| formula | symmetry | case | method | result | expt. |
|---|---|---|---|---|---|
| C40 TaSi2 | P6422 | - | DFT (r2SCAN) | volume 14.4 Å³ per atom | volume 14.47 Å³/atom (diffraction) |
| Ga4AlBN6 | R3 | - | HLE17 | hole conductivity effective mass (directional harmonic mean) 0.780 m0 | - |
| O | Cmcm, orthorhombic | initialized in the P-1 phase | r2SCAN+D3(BJ) | arithmetic mean of the Voigt and Reuss shear moduli 6.04 GPa; Hill Young's modulus E_H 16.08 GPa; energy difference ΔE with respect to the Cmcm phase 0.00 meV per atom; ν (Hill average) 0.331 | - |
| Zn4CdS2Se3 | I-4m2, tetragonal | - | PET-OMat-S (machine-learned potential) | ΔE_f -0.71 eV/atom | - |